Within r2SCAN meta-GGA, KAuS2 (space group No. 55) (NSP calculation) is found to have a volume of 25.3 Å³/atom.
Within DFT (PBE), NaHg2O2I (space group P6222) is found to have a volume of 22.9 Å³/atom. In the lab, NaHg2O2I (P6222) shows a volume of 21.50 Å³/atom (diffraction).